Simulation summary

| formula | space group | case | theory | remark | result | lab value |
|---|---|---|---|---|---|---|
| CSi7 | Cm | +0.75% biaxial strain in the (001) plane | GGA-PBE | - | density of states within about 0.2 eV of the Fermi energy 0.047 states/eV per atom | - |
| BiSbSe2Te | C2/m | - | PBE+D3(BJ) | - | a 19.36 angstrom; b lattice parameter 4.167 angstrom; c 7.235 angstrom; crystal density 7.067 g/cm3; average distance from each atom to its closest neighbor 2.887 angstrom; lattice parameter β (conventional cell) 97.07 ° | - |
| RbGeI3 (rubidium germanium iodide) | Pm-3m | - | GGA-PBEsol | - | computed energy gap 0.23 eV | - |
| WO3 (tungsten trioxide) | Pbca | +1% uniaxial strain along [001] | PET-OMat-S (machine-learned potential) | doubtful | elastic strain energy 1.354 meV per atom; σ (uniaxial, tension positive) 2.456 GPa | - |
| Mo | Fm-3m | - | GGA-PBE | doubtful: the cell is unstable against strain in DFT | elastic tensor component C11 109.8 GPa; elastic tensor component C12 303.0 GPa; elastic tensor component C44 -14.53 GPa | - |
| Pt3Pd5Si4 | P3m1 | - | MACE-MPA-0 (machine-learned potential) | without LO-TO splitting | highest optical phonon frequency at Γ 317 cm-1 | - |
| CuAlNF | P3m1 | - | HSEsol | - | computed minimum direct energy gap 3.065 eV | - |
| ordered Ca0.75Sr0.25 | Pm-3m | - | MACE-MPA-0 (machine-learned potential) | - | longitudinal sound speed in the polycrystalline material 3.611 km s⁻¹; polycrystalline shear wave velocity 1.886 km s⁻¹; Debye temperature ΘD from the average sound velocity 176.0 K | - |
| Cd5ZnS6 | R3 | - | Stillinger-Weber (force field) | - | volume 24.0 Å³/atom | - |
| Ta2WC3 | C2/m | -1.2% uniaxial strain along [010] | GGA-PBEsol | - | longest center-to-vertex distance in the Ta coordination polyhedron 2.225 angstrom; average transverse strain 0.357 % | - |
| Sc2AlN3 | Immm | - | CHGNet 0.3.0 (machine-learned potential) | - | bulk modulus B 167 GPa | - |
| NbV3O8 | Immm | - | PET-OMat-S (machine-learned potential) | - | G_Hill 98.50 GPa; modulus of elasticity (Hill average) 256.0 GPa | - |
| macedonite (lead titanate) | - | - | GW (G₀W₀@PBE) | - | computed minimum direct energy gap 3.901 eV | - |
| ordered SrHf0.5Ti0.5O3 | P4/mmm | +1% uniaxial strain along [100] | GGA-PBEsol | - | me* 0.62 m₀ | - |
| MnP-type iron arsenide | Pnma | -0.75% biaxial strain in the (100) plane | SevenNet-l3i5 (machine-learned potential) | - | volume 13.4 Å³/atom | unstrained FeAs (Pnma): volume = 13.81 Å³/atom (diffraction) |
| TiSe2O6 | P21/c | -3% biaxial strain in the (100) plane | GGA-PBE | - | a 4.865 angstrom; b lattice parameter 8.222 angstrom; c 6.913 angstrom; crystal density 3.854 g/cm3; average distance from each atom to its closest neighbor 1.743 angstrom; shortest bond length from Ti to its first coordination sphere 1.925 angstrom | TiSe2O6 (P21/c): a = 4.741, b = 8.255, c = 6.755 Å (crystal structure determination, on the paper's own axes) |
| ordered Ta0.5Nb0.5C | Cm | on the lattice of TaNbN2 | r²SCAN | - | density of states within about 0.4 eV of the Fermi energy 0.298 states/eV per atom | - |
| ordered Ta0.2Nb0.8C | R-3m | +4.5% biaxial strain in the (0001) plane | LDA (VWN) | doubtful: the k-mesh, or the interpolation on it, may be too coarse | density of states within about 0.2 eV of the Fermi energy 0.416 states/eV per atom | - |
| Pb3S2Se | I4/mmm | - | GGA-PBEsol | - | me* 0.14 m₀ | - |
| GaAl5P6 | Cm | - | HSE06@PBE | - | computed energy gap 2.28 eV | - |
| Sr2TiN2Br2 | I4/mmm | - | SevenNet-0 (machine-learned potential) | doubtful: it relaxed to a cell whose proportions differ from the given one's by over 8% | E_form -1.61 eV atom⁻¹ | - |
| rhombohedral BaTiO3 | R3m | +1.6% biaxial strain in the (10-10) plane | GGA-PBE | - | me* 1.09 m₀ | unstrained BaTiO3 (P4mm): electron mass = 6.5 m_e |
| ordered InP0.125As0.875 | I-42m | -0.75% biaxial strain in the (110) plane | MACE-MPA-0 (machine-learned potential) | - | elastic strain energy 1.007 meV per atom; average in-plane stress (tensile positive) -0.737 GPa | - |
| TiRuO3 | R3c | -3% biaxial strain in the (0001) plane | GGA-PBEsol | - | elastic strain energy 15.05 meV per atom; average in-plane stress (tensile positive) -8.501 GPa | - |